Calculated properties

## LiCu3 (space group Pm-3m)
optB86b-vdW results
formation energy: -0.02 eV/atom

## Ba3Fe2CuO8 (space group Pmmm)
GGA-PBEsol results
formation energy: -1.93 eV/atom

## SrPdSb3 (space group I4mm)
OFR2 results
density of states N(E) averaged over approximately E_F ± 0.2 eV: 0.408 states/eV per atom

## AgSbSe (space group Pnma), +1.6% uniaxial strain along [001]
SG4 results
strain energy per atom: 0.520 meV per atom
applied uniaxial stress (σ > 0 for tension): 0.377 GPa

## Bi2InS4I (space group C2/m)
r²SCAN results
unit-cell parameter a: 12.72 Å
cell length b: 3.954 Å
lattice parameter c: 9.867 Å
ρ_calc: 5.904 g/cm³
average nearest-neighbor distance: 2.735 Å
angle β between the conventional lattice vectors a and c: 116.8 °

## Na8Mo2N4SO3 (space group P1), at 2.5 GPa
HSE results
calculated band gap E_g: 3.54 eV

## Hf4NiPd7Sn4 (space group P-43m)
MACE-MPA-0 (machine-learned potential) results
formation energy: -0.67 eV/atom

## C38H22 (space group P21/c), at 2 GPa
DD-RSH-CAM results
calculated minimum direct band gap: 2.586 eV

## Y2ScBN4 (space group I-4m2)
GGA-PBEsol results
formation energy: -0.97 eV/atom

## Fe2Co3Mn4 (space group C2/m), on the lattice of Fe2Co3Pt4
GGA-PBEsol results
average nearest-neighbor distance: 2.470 Å
mean distance between the manganese site and the 12 closest atoms: 2.655 Å

## TeO2 (space group P-421m)
HSE06+D3(BJ) results
calculated minimum direct band gap: 4.967 eV
measured: TeO2 (alpha-TeO2 (paratellurite), P41212): smallest direct gap = 3.79 eV (powder, diffuse reflectance spectroscopy)

## Ni3Au2AgPb2 (space group Amm2)
r²SCAN results
atomic volume: 18.4 Å^3/atom

## SrNiCoSn2 (space group P4/nmm)
r²SCAN results
atomic volume: 20.6 Å^3/atom

## Ti7Ge4 (space group R-3m)
MACE-MPA-0 (machine-learned potential) results
atomic volume: 16.1 Å^3/atom

## Sn2GeZnSe4 (space group Pm)
HSE results
remark: doubtful: it includes the strain energy of another functional's geometry
formation energy: -0.42 eV/atom

## VWAs2 (space group Pmc21)
PBEsol+SOC results
calculated band gap E_g: 0.00 eV